formula; space group; system; measured; method; remark; result
MnGaAlO4; Cmcm; neutral Al-site vacancy (VAl), 28-atom supercell; -; hybrid DFT (HSE06); not the ground state; "computed widest gap near the Fermi level 1.150 eV; computed gap between filled and empty levels 0.000 eV; net spin moment of the cell 17 μB; largest spin moment on one atom 4.097 μB"
AlBN2; C222; O on the N site (ON) (next to 4 B), +3% equibiaxial strain in (110) ∥ cubic {100}, replacing 1 in every 16; -; WC; -; "computed widest gap near the Fermi level 2.242 eV; computed gap between filled and empty levels 0.000 eV"
Sc3In2Ga2N7; R3m; -; -; r²SCANh; -; "computed widest gap near the Fermi level 2.783 eV; computed gap between filled and empty levels 2.783 eV"
monoclinic Pb2CoTeO6; C2/m; -; Pb2CoTeO6 (P21/c): ordered moment = 2.43 μB (for Co, at 5 K, by neutron diffraction, on a powder); hybrid DFT (HSE06); -; "computed widest gap near the Fermi level 3.080 eV; computed gap between filled and empty levels 3.080 eV; largest spin moment on one atom 2.699 μB"
Sc4InAlN6; Pm; neutral N-site vacancy (VN) (next to 2 Al, 1 In and 3 Sc), 24-atom supercell; -; DFT (r2SCAN); -; "computed widest gap near the Fermi level 0.931 eV; computed gap between filled and empty levels 0.000 eV"
SrCu2O2; I41/amd; Nb on the Sr site (NbSr), substitution level 1/6; SrCu2O2 (I41/amd): band gap = 3.2 eV (p-type); optB86b-vdW+U; doubtful; computed widest gap near the Fermi level 0.378 eV
In2Ga3Al3N8; Cm; neutral N vacancy (site 1 of 8), 32-atom cell; -; hybrid DFT (HSE06); doubtful: a missing or small moment may come from starting with too little spin, or none; "computed widest gap near the Fermi level 1.904 eV; computed gap between filled and empty levels 0.000 eV"
Ba2YAuO6; Fm-3m; Se on the O site (SeO), substitution level 1/24; -; HISS; -; "computed widest gap near the Fermi level 2.663 eV; computed gap between filled and empty levels 2.663 eV"
YIn6GaN8; P-42m; -; -; optB86b-vdW; -; "computed widest gap near the Fermi level 0.428 eV; computed gap between filled and empty levels 0.428 eV"
ordered Cd0.8Zn0.2S0.8Te0.2; R3m; Au on the Cd site (AuCd) (site 4 of 4), substitution level 1/16; -; HSEsol; -; "computed widest gap near the Fermi level 0.933 eV; computed gap between filled and empty levels 0.000 eV"
MgCdZn2O4; I-42m; -; -; M06; -; "computed widest gap near the Fermi level 3.181 eV; computed gap between filled and empty levels 3.181 eV"
LaZr2NbO8; I-4; -; -; hybrid DFT (HSE06); -; "computed widest gap near the Fermi level 5.026 eV; computed gap between filled and empty levels 5.026 eV"
Te6Se17IO6; P1; -; -; hybrid DFT (HSE06); doubtful; computed widest gap near the Fermi level 0.683 eV
Sn6SiO8; I-4m2; Bi on the Sn site (BiSn), substitution level 1/12; -; mBJ; -; "computed widest gap near the Fermi level 0.412 eV; computed gap between filled and empty levels 0.360 eV"
La3NTe3; C2/m; P on the Te site (PTe) (next to 5 La and 1 Te), P doping level: 8.33%; -; revM11; -; "computed widest gap near the Fermi level 5.816 eV; computed gap between filled and empty levels 5.816 eV; net spin moment of the cell 1 μB; largest spin moment on one atom 0.247 μB"
alpha-La2W2O9; -; Y on the W site (YW) (6-fold site), substitution level 1/4; -; DFT-PBEsol; doubtful; computed widest gap near the Fermi level 2.121 eV
Ga6P3As2Sb; Pm; neutral Sb on the As site (SbAs) (site 1 of 2), 24-atom supercell; -; mBJ; -; "computed widest gap near the Fermi level 1.325 eV; computed gap between filled and empty levels 1.325 eV"
Cs3IrO4; I4/mmm; -; -; HISS; doubtful; computed widest gap near the Fermi level 2.366 eV
PbI2; -; sheet; -; HISS; -; "computed widest gap near the Fermi level 3.441 eV; computed gap between filled and empty levels 3.441 eV"
alpha-nickel(II) molybdate; C2/m; Mn on the Ni site (MnNi) (site 1 of 2), substitution level 1/4; undoped NiMoO4 (C2/m): band gap = 2.2 eV; N12-SX; -; "computed widest gap near the Fermi level 1.887 eV; computed gap between filled and empty levels 1.887 eV; net spin moment of the cell 11 μB; largest spin moment on one atom 4.378 μB"
huntite (CaMg3C4O12); -; S on the O site (SO) (site 2 of 3), substitution level 1/24; -; hybrid DFT (HSE06); -; "computed widest gap near the Fermi level 4.941 eV; computed gap between filled and empty levels 4.941 eV"
In3Ga2AlSb6; P2; neutral O interstitial, 24-atom cell; -; HISS; -; "computed widest gap near the Fermi level 0.971 eV; computed gap between filled and empty levels 0.971 eV"
lead metastannate; C2/c; -; PbSnO3 (Fd-3m): band gap = 2.8 eV (powder, UV-vis diffuse reflectance); hybrid DFT (HSE06); -; "computed widest gap near the Fermi level 2.842 eV; computed gap between filled and empty levels 2.842 eV"
ordered Mg0.4Zn0.6Se0.8Te0.2; R3m; -; -; hybrid DFT (HSE06); -; "computed widest gap near the Fermi level 1.539 eV; computed gap between filled and empty levels 1.539 eV"